Computed values

Q: What does DFT (r2SCAN) give for TaK2SBr5 in I4mm, tetragonal?
A: The volumetric mass density is 4.050 g/cm3, the average nearest-neighbour interatomic distance is 2.745 Å, the a is 7.284 Å, the length of lattice vector c is 10.67 Å and the average K-site bond length (12 nearest neighbors) is 3.688 Å.

Task: estimate the DFT (r2SCAN) result for CuAuZr4 in Cmmm, orthorhombic.
Answer: volumetric mass density 8.511 g/cm3, average nearest-neighbour interatomic distance 2.929 Å, a 4.602 Å, lattice parameter b 11.54 Å, length of lattice vector c 4.597 Å and average Au-site bond length (8 nearest neighbors) 2.931 Å

Q: What does DFT-PBEsol give for Pd5MnP in P4/mmm, tetragonal?
A: The volumetric mass density is 10.12 g/cm3, the average nearest-neighbour interatomic distance is 2.493 Å, the a is 3.877 Å, the length of lattice vector c is 6.746 Å and the first-shell ⟨d⟩ at the Pd site is 2.611 Å.
Experiment gives it a = 3.899, c = 6.867 Å (tetragonal anti-CeCoIn5 type, 300 K, single-crystal XRD).

Q: What does DFT (r2SCAN) give for Y2AsO2 in I4/mmm, tetragonal?
A: The volumetric mass density is 5.198 g/cm3, the average nearest-neighbour interatomic distance is 2.437 Å, the a is 3.774 Å, the length of lattice vector c is 12.77 Å and the average As-site bond length (20 nearest neighbors) is 3.585 Å.

Task: estimate the DFT-PBEsol result for Cs2SnHgCl6 in R-3.
Answer: volumetric mass density 4.260 g/cm3, average nearest-neighbour interatomic distance 2.857 Å, a 7.627 Å, length of lattice vector c 18.52 Å and average Cl-site bond length (2 nearest neighbors) 2.697 Å

Task: estimate the DFT (r2SCAN) result for CSi3 in P3m1, trigonal.
Answer: volumetric mass density 2.716 g/cm3, average nearest-neighbour interatomic distance 2.027 Å, a 3.403 Å, length of lattice vector c 5.871 Å and average C-site bond length (4 nearest neighbors) 2.009 Å

Task: estimate the DFT-PBEsol result for Bi3InTl3Ba4As in Cm, monoclinic.
Answer: volumetric mass density 7.388 g/cm3, average nearest-neighbour interatomic distance 3.155 Å, a 23.57 Å, lattice parameter b 4.816 Å, length of lattice vector c 8.381 Å and β angle of the conventional unit cell 110.7 degrees

Task: estimate the DFT-PBEsol result for CsNaAu2F8 in Imm2.
Answer: volumetric mass density 5.600 g/cm3, average nearest-neighbour interatomic distance 2.050 Å, a 5.565 Å, lattice parameter b 6.333 Å, length of lattice vector c 11.81 Å and average Na-site bond length (12 nearest neighbors) 3.061 Å

Task: estimate the DFT-PBEsol result for lithium iron(III) oxide in P2/c, monoclinic.
Answer: volumetric mass density 4.508 g/cm3, average nearest-neighbour interatomic distance 1.944 Å, a 2.946 Å, lattice parameter b 6.019 Å, length of lattice vector c 4.894 Å and β angle of the conventional unit cell 126.4 degrees
In experiments on LiFeO2 (cubic, Fm-3m), the density is 4.368 g/cm³ (single crystal).

Q: What does DFT (r2SCAN) give for Na3Cd2Cl7 in I4/mmm?
A: The volumetric mass density is 2.777 g/cm3, the average nearest-neighbour interatomic distance is 2.656 Å, the a is 5.201 Å, the length of lattice vector c is 23.96 Å and the first-shell ⟨d⟩ at the Na site is 3.468 Å.

Task: estimate the DFT (r2SCAN) result for In2Ga2AlAs2P3 in Cm.
Answer: volumetric mass density 4.547 g/cm3, average nearest-neighbour interatomic distance 2.422 Å, a 20.95 Å, lattice parameter b 4.042 Å, length of lattice vector c 5.726 Å and β angle of the conventional unit cell 105.7 degrees

Q: What does rVV10 give for Hf2TiS4Se2 in P-3m1, trigonal?
A: The volumetric mass density is 5.618 g/cm3, the average nearest-neighbour interatomic distance is 2.562 Å, the a is 3.644 Å, the length of lattice vector c is 17.76 Å and the average Hf-site bond length (6 nearest neighbors) is 2.619 Å.

Q: What does rVV10 give for tin ditelluride in P-3m1, trigonal?
A: The volumetric mass density is 6.302 g/cm3, the average nearest-neighbour interatomic distance is 3.119 Å, the a is 4.451 Å, the length of lattice vector c is 5.742 Å and the average Sn-site bond length (6 nearest neighbors) is 3.119 Å.

Q: What does DFT (r2SCAN) give for ordered SiSe0.5S1.5 in C2, monoclinic?
A: The volumetric mass density is 2.743 g/cm3, the average nearest-neighbour interatomic distance is 2.162 Å, the a is 10.36 Å, the lattice parameter b is 5.587 Å, the length of lattice vector c is 5.697 Å and the β angle of the conventional unit cell is 121.8 degrees.

Q: What does DFT (r2SCAN) give for Co3W2MoV3Ti3 in Imm2, orthorhombic?
A: The volumetric mass density is 9.547 g/cm3, the average nearest-neighbour interatomic distance is 2.595 Å, the a is 4.250 Å, the lattice parameter b is 12.75 Å, the length of lattice vector c is 6.012 Å and the average distance from Mo to its 8 nearest neighbors is 2.598 Å.

Q: What does DFT (r2SCAN) give for NiPtCo2Mo2 in P4/mmm, tetragonal?
A: The volumetric mass density is 11.99 g/cm3, the average nearest-neighbour interatomic distance is 2.507 Å, the a is 3.124 Å, the length of lattice vector c is 8.002 Å and the average Mo-site bond length (8 nearest neighbors) is 2.537 Å.